DFT results

Li2ZrF6 (P-31m) by r2SCAN meta-GGA => volume 11 Å³ per atom [observed: volume 11.09 Å³/atom (diffraction)]